We ran r2SCAN on dibismuth tetroxide (No. 160) and found that its calculated band gap in the semiconducting spin channel is 1.00 eV. We ran r2SCAN on Sc2WMn3 (C2/m) and found that its C46 is 10.3 GPa. We ran r2SCAN+U on SrLaCuSbO6 (No. 7) and found that its mean Cu spin moment together with the spin it induces in its surroundings is 1 Bohr magnetons. When beta-bismuth orthoniobate is calculated with r2SCAN, the C11 is 192 GPa, the C12 is 49.4 GPa, the C13 is 68.7 GPa, the C22 is 174 GPa, the C23 is 47.3 GPa and the C33 is 114 GPa. When ruthenium monoboride (No. 71) is calculated with r2SCAN, the elastic shear modulus is 157 GPa, the elastic modulus (E) is 402 GPa, the Poisson's ratio is 0.28, the calculated density is 9.06 g cm⁻³, the bulk modulus −V(∂P/∂V) is 300 GPa and the universal anisotropic index is 0.64. As measured, RuB (P-6m2) has a bulk modulus of 261 GPa (powder). We ran r2SCAN+rVV10 on RbKSeS (No. 156) and found that its electron effective mass in the ab plane is 1.3 m0 and its electron effective mass m_e* along the c direction is 0.17 m0. When Sr6Bi2PSe (No. 14) is calculated with r2SCAN+rVV10, the average Bader volume per Sr atom is 23.7 Å³, the average Bader volume per Bi atom is 69.1 Å³, the average Bader volume per P atom is 44.8 Å³ and the average Bader volume per Se atom is 44.1 Å³. We ran r2SCAN on RhPt8 (I4/mmm) and found that its Pt–Pt nearest-neighbor distance is 2.75 Å and its nearest-neighbour Rh–Pt distance is 2.76 Å. We ran r2SCAN on La4Au (No. 139) and found that its bare Drude plasma energy is 3.52 eV, its lowest principal unscreened plasma frequency is 2.36 eV, its lowest plasmon energy ħω_pl is 9.51 eV, its LSPR quality factor −ε′/ε″ (λ = 633 nm) is 0.27, its total solar absorptance of an opaque surface is 37 % and its luminous transmittance of a 10 nm thick film is 21 %. When YScAl (No. 63) is calculated with r2SCAN, the principal EFG component V_zz at the Al site is -0.54 ×10²¹ V/m², the asymmetry parameter of the electric field gradient at Al is 0.64, the magnitude of e²qQ/h at the Al site is 1.93 MHz and the highest-frequency Al NQR line is 0.540 MHz. We ran r2SCAN+rVV10 on Ag2HgSnTeSe3 (No. 8) and found that its Ag 4d orbital occupancy per atom is 9.8, its barycentre of the filled part of the Ag 4d band referenced to the Fermi energy is -3.74 eV, its Hg 5d orbital occupancy per atom is 10, its barycentre of the filled part of the Hg 5d band referenced to the Fermi energy is -7.07 eV, its Sn 5s orbital occupancy per atom is 1.3 and its barycentre of the filled part of the Sn 5s band referenced to the Fermi energy is -8.47 eV. We ran r2SCAN+rVV10 on C11H6As2Fe3O9 (No. 36) and found that its cell volume per atom is 13 Å³/atom. We ran r2SCAN on ZrRh4Zn2Si (P4/mmm) and found that its average Bader volume per Zr atom is 12.1 Å³, its average Bader volume per Rh atom is 16.8 Å³, its average Bader volume per Zn atom is 11.0 Å³ and its average Bader volume per Si atom is 10.9 Å³. When MgCuIn (No. 62) is calculated with r2SCAN, the calculated energy gap is 0.0 eV. We ran r2SCAN on TiNi5Zn2 (I4/mmm) and found that its ε_1 at 633 nm is -5.0 and its dielectric loss factor ε″ at 633 nm wavelength is 36. We ran r2SCAN on CeFeGe3 (No. 107) and found that its N(E_F) is 0.50 per eV per atom. We ran r2SCAN on Ba8RhPt2Au (No. 10) and found that its DOS at E_F with SOC is 0.34 per eV per atom. When FeRhPt2 (No. 123) is calculated with r2SCAN, the net magnetization is 1.2 μB/atom. When TiV3(PO4)6 (No. 146) is calculated with r2SCAN+U, the principal EFG component V_zz at the Ti site is 0.91 ×10²¹ V/m², the asymmetry parameter of the electric field gradient at Ti is 0.00, the magnitude of e²qQ/h at the Ti site is 5.41 MHz and the highest-frequency Ti NQR line is 1.16 MHz. When Ac2Mg6Si3 (No. 189) is calculated with r2SCAN, the σ_abs/V for a small spherical nanoparticle in water at λ = 400–700 nm is 11 μm²/μm³ and the σ_abs/V for a small spherical nanoparticle in water at λ = 700–1350 nm is 2.8 μm²/μm³. We ran r2SCAN on BaGeN (No. 12) and found that its magnitude of e²qQ/h at the Ge site is 38.3 MHz, its highest-frequency Ge NQR line is 6.38 MHz, its principal EFG component V_zz at the N site is -1.26 ×10²¹ V/m², its asymmetry parameter of the electric field gradient at N is 0.34, its magnitude of e²qQ/h at the N site is 0.622 MHz and its highest-frequency N NQR line is 0.520 MHz. We ran r2SCAN on HfZr3 (No. 59) and found that its N(E_F) is 0.74 per eV per atom. When LaYAu2 (No. 123) is calculated with r2SCAN, the bare Drude plasma energy is 4.83 eV, the lowest principal unscreened plasma frequency is 3.71 eV, the lowest plasmon energy ħω_pl is 11.85 eV, the LSPR quality factor −ε′/ε″ (λ = 633 nm) is 0.26, the total solar absorptance of an opaque surface is 38 % and the luminous transmittance of a 10 nm thick film is 34 %. We ran r2SCAN on Rh4Zn2GaSn (No. 123) and found that its N(E_F) is 0.16 per eV per atom.